We ran rev-vdW-DF2 on ordered GaSe₀.₅S₀.₅ (space group No. 160) and found that its mean atomic volume is 23.3 Å^3/atom.

We ran rev-vdW-DF2 on Te3As4 (space group R-3m) (-3% uniaxial strain along [0001]) and found that its mean atomic volume is 25.7 Å^3/atom.

When UCu₂Si₂ (space group No. 129) is calculated with DFT-PBEsol, the mean atomic volume is 15.2 Å^3/atom. In experiments on UCu2Si2 (I4/mmm), the volume is 15.75 Å³/atom (diffraction).

We ran DFT (r2SCAN) on W3CrB4 (space group Imm2) and found that its mean atomic volume is 9.9 Å^3/atom.